Simulation summary

* Ga₇N₂P₃As₂ (Cm): GFN1-xTB (tight binding) average volume per atom 19.8 Å³ per atom
* aluminum antimonide (P4/nmm): optB88-vdW average volume per atom 23.7 Å³ per atom [measured: AlSb (F-43m): volume 28.86 Å³/atom (diffraction)]
* Ca₂ScTaO₆ (Pmm2): PBE average volume per atom 13.5 Å³ per atom
* InGaAsSb (Pmm2), ε_[010] = -0.75%, uniaxial: PBEsol average volume per atom 28.3 Å³ per atom
* MnNiO₂ (P3m1): PBE average volume per atom 10.0 Å³ per atom
* Sr₂InSbN₄ (C2/m), (001) in-plane biaxial strain of -0.75%: PBE average volume per atom 14.8 Å³ per atom
* beta′-ZnAg (Pm3̄m): r2SCAN average volume per atom 15.5 Å³ per atom [measured: volume 15.72 Å³/atom (diffraction)]
* Ti₃NbCo₈ (R3m), (112̄0) in-plane biaxial strain of +3%: MACE-MPA-0 (machine-learned potential) average volume per atom 13.0 Å³ per atom
* PtNiGeSi (Pmn21), +0.8% biaxial strain in the (100) plane: LDA average volume per atom 13.9 Å³ per atom
* SrTaNb2O6 (Amm2): PBE average volume per atom 13.1 Å³ per atom
* Zn₃STe₂ (C222), (001) in-plane biaxial strain of +1.2%: PBE average volume per atom 27.0 Å³ per atom
* PbGe₃Se₄ (Pm), (001) in-plane biaxial strain of +3%: rev-vdW-DF2 average volume per atom 26.1 Å³ per atom
* Ti8N5 (P-4m2), -1.5% biaxial strain in the (100) plane: r2SCAN average volume per atom 11.4 Å³ per atom
* ordered Sn₀.₂₅Si₀.₇₅O₂ (R3m): PBEsol average volume per atom 19.5 Å³ per atom
* AlGaO₃ (R3c), (0001) in-plane biaxial strain of +2.4%: r2SCAN average volume per atom 9.3 Å³ per atom
* MnSiSb₂ (P3m1): LDA average volume per atom 25.3 Å³ per atom
* otavite (CdCO3) (R-3c), +1.5% biaxial strain in the (10-10) plane: PET-OMAD-S (machine-learned potential) average volume per atom 11.6 Å³ per atom [measured: unstrained CdCO3 (R-3c): volume 11.39 Å³/atom (diffraction)]
* ZnCdSeTe (Pmm2), -2% uniaxial strain along [010]: Stillinger-Weber (force field) average volume per atom 27.8 Å³ per atom
* SrFePb₂S₆ (I4̄2m): PBEsol average volume per atom 25.5 Å³ per atom
* TiNbMoSi₆ (P2): r2SCAN average volume per atom 13.9 Å³ per atom
* HfSnSi2O8 (I-4m2): SevenNet-l3i5 (machine-learned potential) average volume per atom 11.0 Å³ per atom
* Cu2ZnSnO4 (P-3m1), -0.5% biaxial strain in the (0001) plane: SevenNet-0 (machine-learned potential) average volume per atom 13.6 Å³ per atom
* SnSi₅C₆ (C2): LDA average volume per atom 11.0 Å³ per atom
* Zn₅C₂Te (P6̄2m), (0001) in-plane biaxial strain of -2%: PBE average volume per atom 16.5 Å³ per atom
* SrCu₂Sb₂ (P4/nmm), (001) in-plane biaxial strain of -0.5%: r2SCAN average volume per atom 22.3 Å³ per atom
* CuMn₄O₈ (R3̄m): PET-OMat-S (machine-learned potential) average volume per atom 11.7 Å³ per atom
* Cd4Hg2STe5 (P3m1), -2% uniaxial strain along [0001]: LDA average volume per atom 31.8 Å³ per atom
* α-LiH₂N, pressurized to 6 GPa: MACE-MPA-0 (machine-learned potential) average volume per atom 7.2 Å³ per atom [measured: LiH2N (I-4) at ambient pressure: volume 8.13 Å³/atom (diffraction)]
* WMoSe4 (C2/m), -3% uniaxial strain along [010]: CHGNet 0.3.0+D3(BJ) (machine-learned potential) average volume per atom 19.7 Å³ per atom
* TaPBr (P3̄m1): LDA average volume per atom 18.6 Å³ per atom
* lead scandium niobate (Amm2), ε_[100] = +0.5%, uniaxial: PET-OMAD-S+D3(BJ) (machine-learned potential) average volume per atom 13.4 Å³ per atom
* WCoNiPdSi₈ (R3m): PET-OMat-S (machine-learned potential) average volume per atom 14.5 Å³ per atom